compound & space group & system & method & remark & result & measured \\
\hline
Al$_{3}$GaS$_{6}$ & P1, No. 1 & - & r²SCAN+D3(BJ)-ATM & doubtful: it includes the strain energy of another functional's geometry & mixing energy relative to Ga$_{2}$S$_{3}$ and Al$_{2}$S$_{3}$ in the Cc structure 1.669 meV/atom & - \\
Zr$_{3}$S$_{2}$Se$_{4}$ & R3, No. 146 & at a pressure of 1.5 GPa & B1WC & - & calculated min. direct gap 1.917 eV & - \\
Cu$_{2}$GaScS$_{4}$ & I-42m, No. 121 & - & GGA-PBEsol & - & atomic volume 19.2 Å³ per atom & - \\
CoPdCu & Imm2, No. 44 & - & MACE-MPA-0 (machine-learned potential) & - & VRH shear modulus G 62.13 GPa; Young's modulus E in the Hill approximation 164.2 GPa; ν (Hill average) 0.321; polycrystalline longitudinal elastic wave velocity v$_{l}$ 4.921 km s⁻¹; transverse acoustic velocity v$_{T}$ in polycrystalline form 2.525 km s⁻¹; Θ$_{D}$ (elastic) 358.1 K & - \\
Ba$_{2}$AgO$_{4}$ & I4/mmm, No. 139 & - & GGA-PBEsol & - & bulk resistivity at room temperature 25.2 micro-ohm cm & - \\
Bi2O3 & P-421c & - & GGA-PBEsol & - & lowest zone-center optical phonon frequency (negative if imaginary) 27.07 cm^-1; ⟨ε$_{∞}$⟩ 6.722; static refractive index n(0) averaged over directions 2.593; birefringence n$_{∥}$ − n$_{⊥}$ relative to the optic axis 0.051 & Bi2O3 (α (bismite), P21/c): refractive index 2.42 (at 589 nm) \\
Nb$_{3}$W$_{5}$ & C2, No. 5 & - & SevenNet-l3i5 (machine-learned potential) & - & formation energy per atom -0.08 eV/atom & - \\
Sc2Ga3N5 & Imm2 & - & vdW-DF-cx & - & average electron effective mass 0.80 m₀ & - \\
CsPb$_{2}$F$_{5}$ & I4/mmm, No. 139 & -0.8% [100] uniaxial strain & GGA-PBEsol & - & strain energy per atom 0.289 meV/atom; tension-positive uniaxial stress -0.597 GPa & - \\
hexagonal diamond (carbon) & - & - & TPSS & - & atomic volume 5.7 Å³ per atom & volume 5.56 Å³/atom (diffraction) \\
SiGe3 & R3m & - & GFN1-xTB (tight binding) & - & atomic volume 23.7 Å³ per atom & - \\
KCaAs & P4/nmm & - & r²SCAN & - & ε(0) 13.9 & - \\
La$_{2}$C$_{2}$SO & Cm, No. 8 & - & r²SCAN & - & ε(0) 19.7 & - \\
InBiTa2O8 & P-1 & +1.6% biaxial strain in the (001) plane, other dimensions held & r²SCAN & - & calculated bandgap energy 3.53 eV & - \\
In$_{5}$N$_{2}$PAs$_{2}$ & R3m, No. 160 & +2.4% biaxial strain in (0001), no Poisson relaxation & HISS & - & calculated bandgap energy 0.00 eV & - \\
YZn$_{2}$Ga$_{2}$ & I4/mmm, No. 139 & at a pressure of 3 GPa & HSE & - & calculated bandgap energy 0.00 eV & - \\
Cu$_{2}$TiAs$_{2}$ & P-3m1, No. 164 & - & GGA-PBEsol & - & formation energy per atom -0.34 eV/atom & - \\
BaAgInGa$_{2}$ & Imm2, No. 44 & - & MACE-MPA-0 (machine-learned potential) & - & formation energy per atom -0.37 eV/atom & - \\
LaLuNb$_{2}$S$_{8}$ & I-4, No. 82 & - & PET-OMAD-S (machine-learned potential) & - & atomic volume 22.6 Å³ per atom & - \\
Ga2AlBP4 & P3m1 & - & r²SCAN & - & lattice parameter a 3.691 Å; c 12.34 Å; density 3.435 g/cm³; average nearest-neighbor distance 2.217 Å & - \\
LaCoNiGa$_{5}$ & Imm2, No. 44 & - & GGA-PBEsol & - & B$_{0}$ 101 GPa & - \\
SnSi$_{5}$C$_{2}$ & Amm2, No. 38 & - & HSE & without LO-TO splitting & maximum zone-center phonon frequency (no LO-TO splitting) 757 cm^-1 & - \\
Ti$_{6}$PdPt & Pm-3, No. 200 & +2.25% biaxial strain parallel to (110) & HSE & - & lowest zone-center optical phonon frequency (negative if imaginary) 119.7 cm^-1 & - \\
NbCu & Cmcm, No. 63 & - & mTASK & doubtful & average band velocity magnitude at E$_{F}$ 4.947 10⁵ m/s & - \\